Computed values

## Cr3Si4 (space group I4/mmm)
PET-OMat-S (machine-learned potential) results
elastic tensor component C44: 194.4 GPa
isotropic Poisson ratio (VRH): 0.195
longitudinal wave speed cL in a polycrystal: 8.621 km/s
polycrystalline transverse sound velocity: 5.309 km/s
Debye temperature ΘD from the average sound velocity: 764.2 K

## PdSrTe (space group I4_1md)
PET-OMAD-S (machine-learned potential) results
elastic tensor component C44: 17.81 GPa
isotropic Poisson ratio (VRH): 0.333
longitudinal wave speed cL in a polycrystal: 3.660 km/s
polycrystalline transverse sound velocity: 1.833 km/s
Debye temperature ΘD from the average sound velocity: 205.4 K

## HgO8Sr4Zn3 (space group R-3m)
MACE-MPA-0+D3(BJ) (machine-learned potential) results
elastic tensor component C44: 2.48 GPa
maximum zone-centre phonon frequency ω_max of the modelled cell: 736.1 1/cm
energy of mixing ΔE_mix (reference states: SrZnO2 and SrHgO2, both in space group R-3m): 0.904 meV per atom
isotropic Poisson ratio (VRH): 0.405

## Nb5Ta4Ti (space group P4/mmm)
PET-OMat-S (machine-learned potential) results
elastic tensor component C44: 8.84 GPa
isotropic Poisson ratio (VRH): 0.454
longitudinal wave speed cL in a polycrystal: 4.036 km/s
polycrystalline transverse sound velocity: 1.175 km/s
Debye temperature ΘD from the average sound velocity: 151.8 K

## Na2ZnSnS4 (space group I-42m)
r2SCAN results
elastic tensor component C44: 3.65 GPa
isotropic Poisson ratio (VRH): 0.401

## Zr6CoIn2 (space group P-62m)
PET-OMat-S (machine-learned potential) results
elastic tensor component C44: 49.02 GPa
isotropic Poisson ratio (VRH): 0.308
longitudinal wave speed cL in a polycrystal: 4.511 km/s
polycrystalline transverse sound velocity: 2.377 km/s
Debye temperature ΘD from the average sound velocity: 284.4 K

## Ir4Mo5Ni (space group P4/mmm)
SevenNet-0 (machine-learned potential) results
elastic tensor component C44: 90.36 GPa
isotropic Poisson ratio (VRH): 0.416
longitudinal wave speed cL in a polycrystal: 4.943 km/s
polycrystalline transverse sound velocity: 1.877 km/s
Debye temperature ΘD from the average sound velocity: 258.0 K

## CMg2Ni4 (space group I4_1/amd)
MACE-MPA-0 (machine-learned potential) results
elastic tensor component C44: 62.46 GPa
isotropic Poisson ratio (VRH): 0.281
longitudinal wave speed cL in a polycrystal: 6.014 km/s
polycrystalline transverse sound velocity: 3.320 km/s
Debye temperature ΘD from the average sound velocity: 482.6 K

## Au2LaMgZn2 (space group P-3m1)
MACE-MPA-0 (machine-learned potential) results
elastic tensor component C44: 21.40 GPa
isotropic Poisson ratio (VRH): 0.334
longitudinal wave speed cL in a polycrystal: 3.363 km/s
polycrystalline transverse sound velocity: 1.680 km/s
Debye temperature ΘD from the average sound velocity: 203.4 K

## MnAu2Ag (space group I-4m2)
SevenNet-l3i5 (machine-learned potential) results
elastic tensor component C44: 23.48 GPa
isotropic Poisson ratio (VRH): 0.423
longitudinal wave speed cL in a polycrystal: 3.211 km/s
polycrystalline transverse sound velocity: 1.173 km/s
Debye temperature ΘD from the average sound velocity: 153.4 K

## NbO4Ru (space group I4_1md)
PBEsol results
remark: doubtful
elastic tensor component C44: 101.6 GPa
isotropic Poisson ratio (VRH): 0.322
longitudinal wave speed cL in a polycrystal: 7.769 km/s
polycrystalline transverse sound velocity: 3.984 km/s
Debye temperature ΘD from the average sound velocity: 597.7 K

## Ni6S2Si (space group I4mm)
MACE-MPA-0 (machine-learned potential) results
elastic tensor component C44: 51.95 GPa
isotropic Poisson ratio (VRH): 0.331
longitudinal wave speed cL in a polycrystal: 5.590 km/s
polycrystalline transverse sound velocity: 2.810 km/s
Debye temperature ΘD from the average sound velocity: 406.0 K

## Ag3Bi2FrK2 (space group R-3m)
PET-MAD-S 1.6 (machine-learned potential) results
elastic tensor component C44: 14.38 GPa
maximum zone-centre phonon frequency ω_max of the modelled cell: 170.4 1/cm
isotropic Poisson ratio (VRH): 0.261
longitudinal wave speed cL in a polycrystal: 2.284 km/s
polycrystalline transverse sound velocity: 1.299 km/s
Debye temperature ΘD from the average sound velocity: 131.3 K

## BaO3Sb (space group R-3)
SevenNet-0 (machine-learned potential) results
elastic tensor component C44: 54.32 GPa
maximum zone-centre phonon frequency ω_max of the modelled cell: 417.3 1/cm
isotropic Poisson ratio (VRH): 0.329
longitudinal wave speed cL in a polycrystal: 5.470 km/s
polycrystalline transverse sound velocity: 2.763 km/s
Debye temperature ΘD from the average sound velocity: 368.2 K

## ZrTi6N7 (space group I4/mmm)
PET-OMat-S (machine-learned potential) results
elastic tensor component C44: 126.0 GPa
isotropic Poisson ratio (VRH): 0.263

## MgCd4S2Te3 (space group R3m)
PET-OMAD-S+D3(BJ) (machine-learned potential) results
elastic tensor component C44: 10.57 GPa
isotropic Poisson ratio (VRH): 0.378
longitudinal wave speed cL in a polycrystal: 3.546 km/s
polycrystalline transverse sound velocity: 1.568 km/s
Debye temperature ΘD from the average sound velocity: 171.8 K

## La3Pt2In3 (space group P-62m)
PET-OMat-S (machine-learned potential) results
elastic tensor component C44: 30.71 GPa
isotropic Poisson ratio (VRH): 0.332
longitudinal wave speed cL in a polycrystal: 3.259 km/s
polycrystalline transverse sound velocity: 1.633 km/s
Debye temperature ΘD from the average sound velocity: 182.1 K

## Pt8V (space group I4/mmm)
PET-OMat-S (machine-learned potential) results
elastic tensor component C44: 101.2 GPa
isotropic Poisson ratio (VRH): 0.365
longitudinal wave speed cL in a polycrystal: 4.153 km/s
polycrystalline transverse sound velocity: 1.916 km/s
Debye temperature ΘD from the average sound velocity: 259.1 K

## scheelite calcium tungstate
r2SCAN results
elastic tensor component C44: 34.13 GPa
isotropic Poisson ratio (VRH): 0.305
longitudinal wave speed cL in a polycrystal: 4.721 km/s
polycrystalline transverse sound velocity: 2.498 km/s
Debye temperature ΘD from the average sound velocity: 352.8 K
experiment: C44 35.2 GPa (1.5 K, ultrasound velocities), Poisson's ratio 0.31 (tetragonal, 293 K, Hill average of single-crystal elastic constants), longitudinal speed of sound 4.553 km/s (tetragonal, 295 K, Hill average of measured adiabatic single-crystal elastic constants), transverse speed of sound 2.466 km/s (tetragonal, 293 K, Hill average of single-crystal elastic constants), Debye temperature 349.5 K (tetragonal, 293 K, from elastic constants, Hill average of measured adiabatic single-crystal elastic constants)

## ZrMnCu4 (space group F-43m)
LDA results
elastic tensor component C44: 66.96 GPa
maximum zone-centre phonon frequency ω_max of the modelled cell: 360.9 1/cm
maximum site-projected spin moment: 3.325 μB
spin-orbit-induced magnetic anisotropy energy (positive for an easy axis): 0.000 meV per atom
K_MCA (> 0 for an easy axis): 0.000 MJ/m³
M_orb for the most magnetic atomic species: 0.036 μB

## Cr2Hf3N5 (space group I4/mmm)
SevenNet-l3i5 (machine-learned potential) results
elastic tensor component C44: 55.71 GPa
isotropic Poisson ratio (VRH): 0.359
longitudinal wave speed cL in a polycrystal: 5.743 km/s
polycrystalline transverse sound velocity: 2.692 km/s
Debye temperature ΘD from the average sound velocity: 406.2 K

## Ag2Mg6Pt (space group P-3m1)
SevenNet-l3i5 (machine-learned potential) results
elastic tensor component C44: 6.63 GPa
isotropic Poisson ratio (VRH): 0.425
longitudinal wave speed cL in a polycrystal: 3.562 km/s
polycrystalline transverse sound velocity: 1.287 km/s
Debye temperature ΘD from the average sound velocity: 162.6 K

## Au3In3Sn (space group R-3)
PET-OMat-S (machine-learned potential) results
elastic tensor component C44: 7.32 GPa
isotropic Poisson ratio (VRH): 0.441
longitudinal wave speed cL in a polycrystal: 2.495 km/s
polycrystalline transverse sound velocity: 0.810 km/s
Debye temperature ΘD from the average sound velocity: 93.12 K

## HgSnTe4Tl2 (space group I-42m)
r2SCAN results
elastic tensor component C44: 11.83 GPa
isotropic Poisson ratio (VRH): 0.280
longitudinal wave speed cL in a polycrystal: 2.252 km/s
polycrystalline transverse sound velocity: 1.245 km/s
Debye temperature ΘD from the average sound velocity: 127.6 K

## Nb3Pt2Ti4 (space group P-3m1)
PET-OMat-S (machine-learned potential) results
elastic tensor component C44: 75.98 GPa
isotropic Poisson ratio (VRH): 0.320
longitudinal wave speed cL in a polycrystal: 5.153 km/s
polycrystalline transverse sound velocity: 2.651 km/s
Debye temperature ΘD from the average sound velocity: 347.5 K

## Rb2AsOF5 (space group I4mm)
r2SCAN results
elastic tensor component C44: 9.05 GPa
isotropic Poisson ratio (VRH): 0.323
longitudinal wave speed cL in a polycrystal: 2.929 km/s
polycrystalline transverse sound velocity: 1.497 km/s
Debye temperature ΘD from the average sound velocity: 193.0 K

## Ti3W3Al2 (space group R32)
SevenNet-l3i5 (machine-learned potential) results
elastic tensor component C44: 73.71 GPa
isotropic Poisson ratio (VRH): 0.324
longitudinal wave speed cL in a polycrystal: 5.071 km/s
polycrystalline transverse sound velocity: 2.591 km/s
Debye temperature ΘD from the average sound velocity: 347.3 K

## BaMgAsH (space group P4/nmm)
PET-OMat-S (machine-learned potential) results
elastic tensor component C44: 26.16 GPa
isotropic Poisson ratio (VRH): 0.228
longitudinal wave speed cL in a polycrystal: 4.061 km/s
polycrystalline transverse sound velocity: 2.410 km/s
Debye temperature ΘD from the average sound velocity: 277.1 K

## RaCa2Sb2 (space group P-3m1)
PET-MAD-S 1.6 (machine-learned potential) results
elastic tensor component C44: 20.99 GPa
isotropic Poisson ratio (VRH): 0.277
longitudinal wave speed cL in a polycrystal: 3.498 km/s
polycrystalline transverse sound velocity: 1.941 km/s
Debye temperature ΘD from the average sound velocity: 187.0 K

## BeCN2 (space group I-4m2)
PET-MAD-S 1.6 (machine-learned potential) results
elastic tensor component C44: 1.27 GPa
isotropic Poisson ratio (VRH): 0.408

## MoPt5 (space group P-62m)
PET-OMat-S (machine-learned potential) results
elastic tensor component C44: 42.59 GPa
isotropic Poisson ratio (VRH): 0.387
longitudinal wave speed cL in a polycrystal: 4.188 km/s
polycrystalline transverse sound velocity: 1.800 km/s
Debye temperature ΘD from the average sound velocity: 242.8 K

## NiPd2Sc (space group P4/mmm)
MACE-MPA-0 (machine-learned potential) results
elastic tensor component C44: 79.11 GPa
isotropic Poisson ratio (VRH): 0.302